{"formula": "Ga₂GeO₅", "sg": "P2₁/c", "case": "no spin", "xc": "r²SCAN", "cell volume per atom [Å3/atom]": 10.6}
{"formula": "Co₂HfSi₂", "sg": "I4/mmm", "case": "no spin", "xc": "r²SCAN", "cell volume per atom [Å3/atom]": 13.1}
{"formula": "Ag₃FO₄Se", "sg": "P-43m", "xc": "r²SCAN", "cell volume per atom [Å3/atom]": 14.8}
{"formula": "Fe4In4Th8As3PO20", "sg": "P4mm", "xc": "r²SCAN", "cell volume per atom [Å3/atom]": 16.4}
{"formula": "CdMoTe₂", "sg": "Cm", "xc": "r2SCAN+rVV10", "cell volume per atom [Å3/atom]": 30.3}
{"formula": "Cs2CuGaAt6", "sg": "Cm", "xc": "r2SCAN+rVV10", "cell volume per atom [Å3/atom]": 43.7}
{"formula": "GeO₆SnZr", "sg": "Pca2₁", "xc": "r2SCAN+U+rVV10", "cell volume per atom [Å3/atom]": 10.9}
{"formula": "AlRh₃Sc", "sg": "C2/m", "xc": "r²SCAN", "cell volume per atom [Å3/atom]": 14.5}
{"formula": "IrNi₂O₄", "sg": "Immm", "xc": "r2SCAN+U", "cell volume per atom [Å3/atom]": 10.7}
{"formula": "As₂Ge₃Se₃", "sg": "Cm", "xc": "r2SCAN+rVV10", "cell volume per atom [Å3/atom]": 26.9}
{"formula": "CuAlO(AsO4)", "sg": "Pnma", "xc": "r2SCAN+U", "cell volume per atom [Å3/atom]": 11.0, "experimental value": "CuAlO(AsO4) (P21/c): volume = 12.97 Å³/atom (diffraction)"}
{"formula": "Ca3N2", "sg": "R-3c", "xc": "r²SCAN", "cell volume per atom [Å3/atom]": 18.1}
{"formula": "BiFO", "sg": "P2₁3", "xc": "r²SCAN", "cell volume per atom [Å3/atom]": 16.7, "experimental value": "BiFO (P4/nmm): volume = 14.66 Å³/atom (diffraction)"}
{"formula": "CoWO4(CO2)", "sg": "Pc", "xc": "r2SCAN+U", "cell volume per atom [Å3/atom]": 12.2}
{"formula": "CoHf₂P₄Sr", "sg": "P2₁/m", "xc": "r²SCAN", "cell volume per atom [Å3/atom]": 19.8}
{"formula": "Al₂FeGa", "sg": "P4₂/mnm", "xc": "r²SCAN", "cell volume per atom [Å3/atom]": 15.3}